How well do first-principles methods describe Pu3Co (Cmcm)?

Volume: calculated: r2SCAN 23.51 Å³/atom | lab: 21.98 Å³/atom (diffraction)
Density: calculated: r2SCAN 13.97 g/cm³ | lab: 14.76 g/cm³ (orthorhombic, X-ray density)